Calculated properties

Compound	Symmetry	Case	experiment	Method	Remark	Result
F6NbSr	Fm-3m	-3.6% [110] uniaxial strain	-	DFT (LDA)	-	density of states N(E) averaged over approximately E_F ± 0.2 eV 1.634 states/eV per atom; strain-induced change in total energy 1.367 meV/atom; applied uniaxial stress (σ > 0 for tension) -0.612 GPa
AuCuLu2	Pmc2_1	-	-	BLYP	doubtful: it includes the strain energy of another functional's geometry	formation energy from the elements -0.6 eV atom⁻¹
Hf3NbO8	P-4m2	-0.75% biaxial strain parallel to (001)	-	PET-OMat-S (machine-learned potential)	-	strain-induced change in total energy 2.133 meV/atom; mean in-plane stress σ_∥ (positive = tensile) -4.156 GPa
ordered Sr0.5Ca0.5Sn2	P2/m	in the unit cell of BaSrSn4	-	DFT (r2SCAN)	-	average distance from each atom to its closest neighbor 3.099 angstrom; mean Ca-site bond distance (CN = 6) 3.391 angstrom
2H-MoTe2	-	+0.75% biaxial strain parallel to (11-20)	-	r2SCAN+rVV10	doubtful	average electron effective mass 0.53 m_0
Nb2Se3	P2_1/m	+2.4% biaxial strain parallel to (100)	-	PBEsol+D3(BJ)-ATM	-	density of states N(E) averaged over approximately E_F ± 0.2 eV 0.480 states/eV per atom; strain-induced change in total energy 11.80 meV/atom; mean in-plane stress σ_∥ (positive = tensile) 3.988 GPa
HfMn2MoO8	Cmmm	-	-	MACE-MPA-0 (machine-learned potential)	-	volume per atom 12 Å³ per atom
BrCuH3N	P2_1	-	BrCuH3N (phase not stated): formation enthalpy = -52.3 kcal/mol (single crystal)	PBEsol+D3(BJ)	doubtful: it includes the strain energy of another functional's geometry	formation energy from the elements -0.4 eV atom⁻¹
CoCu5Pt	R3m	-	-	hybrid DFT (HSE06)	-	net spin moment 0.3 Bohr magnetons per atom
Al4IrRh3	P4/mmm	-	-	SevenNet-0 (machine-learned potential)	-	single-crystal elastic constant C44 61.11 GPa; ν_VRH 0.395; longitudinal sound velocity v_l (polycrystalline) 5.427 km s⁻¹; polycrystalline shear wave velocity 2.260 km s⁻¹; elastic-constant Debye temperature T_D 318.8 K
BiMg6NSb	F-43m	+2% biaxial strain parallel to (001)	-	DFT (r2SCAN)	-	density of states N(E) averaged over approximately E_F ± 0.2 eV 0.382 states/eV per atom; strain-induced change in total energy 1.129 meV/atom; mean in-plane stress σ_∥ (positive = tensile) 0.655 GPa
B2NSb	-	ultrathin sheet	-	DFT (LDA)	-	CBM depth below vacuum 4.6 eV
FeIn3Pt12	P4/mmm	-	-	PBEsol+DMFT	-	largest persistent d-electron local moment in the paramagnet 2.927 μB; highest instantaneous on-site magnetic moment of the d electrons 3.058 μB
HfLa6Sc2	C2/m	ordering with C2/m symmetry, 67% of pairs unlike	-	DFT (PBEsol)	-	density 6.871 g cm⁻³; average distance from each atom to its closest neighbor 3.389 angstrom; unit cell dimension a 11.56 angstrom; b-axis lattice constant 10.33 angstrom; lattice constant c 9.856 angstrom; lattice angle β of the conventional cell 115.3 degrees
C8Cr3Hf2Ta3	P2/m	-	-	DFT (r2SCAN)	-	net spin moment 0.4 Bohr magnetons per atom
MnMo2S2Se4	P3m1	-	-	r2SCAN+rVV10	not the ground state; doubtful	volume per atom 20 Å³ per atom
BiGeSbTe4	-	ultrathin sheet	-	DFT (LDA)	doubtful	IP 5.4 eV
CoKSe2	C2/c	-	-	vdW-DF-C09	not the ground state	density of states N(E) averaged over approximately E_F ± 0.2 eV 0.903 states/eV per atom; maximum spin magnetic moment on a single atom 0.679 μB
C18H10Cl2N2O4	P21/c	-	-	rVV10	without LO-TO splitting	highest optical phonon frequency at Γ 3144 cm-1
AlNb2Mo	Immm	-	-	r2SCAN-L	-	volume per atom 17 Å³ per atom
NbNi4V	Pmmn	-	-	DFT (r2SCAN)	-	density of states N(E) averaged over approximately E_F ± 0.4 eV 0.796 states/eV per atom
Al5NiTaTi	P2	-	-	MS-PBEl	-	density of states N(E) averaged over approximately E_F ± 0.2 eV 0.636 states/eV per atom
Mo2ReS8Sn	Amm2	-	-	HSE06+D3(BJ)	-	density of states N(E) averaged over approximately E_F ± 0.4 eV 0.205 states/eV per atom
diamond cubic Si	Fd-3m	-	bulk modulus = 98 GPa (cubic diamond, 298 K)	GFN1-xTB (tight binding)	-	K_0 84 GPa
AlCTiW	P-3m1	-	-	PET-OMat-S (machine-learned potential)	-	K_0 159 GPa
Ca3O6Ru	C2/m	-	-	DFT (r2SCAN)	-	formation energy from the elements -2.4 eV atom⁻¹
Ba2N2Os	I4/mmm	-	-	PET-OMat-S (machine-learned potential)	-	volume per atom 24 Å³ per atom
CN3V2Zr2	Cmmm	-	-	DFT (r2SCAN)	-	volume per atom 11 Å³ per atom
BaSn2Te3	P-3m1	+2.4% [0001] uniaxial strain	-	hybrid DFT (HSE06)	-	unit cell dimension a 4.607 angstrom; lattice constant c 23.60 angstrom; density 5.798 g cm⁻³; average distance from each atom to its closest neighbor 3.272 angstrom; minimum distance from Te to its nearest neighbors 3.226 angstrom; maximum distance from Te to its first-shell neighbors 3.472 angstrom
CO2	Pnma	under 3 GPa	CO2 (alpha-CO2 (cubic), Pa-3): highest zone-centre phonon = 2344 cm⁻¹ (film, 65 K, infrared transmission spectroscopy)	r2SCAN+D3(BJ)	without LO-TO splitting	highest optical phonon frequency at Γ 2433 cm-1
GaAlAs2	P-4m2	+3.6% shear strain between [100] and [001]	-	GFN1-xTB (tight binding)	-	strain-induced change in total energy 3.439 meV/atom; shear stress component 1.342 GPa
Hf2Co	I4/mcm	on the lattice of Ta2Co	-	DFT (PBEsol)	-	single-crystal elastic constant C33 280.6 GPa; single-crystal elastic constant C44 23.78 GPa; ν_VRH 0.439; longitudinal sound velocity v_l (polycrystalline) 4.172 km s⁻¹; polycrystalline shear wave velocity 1.373 km s⁻¹; elastic-constant Debye temperature T_D 188.4 K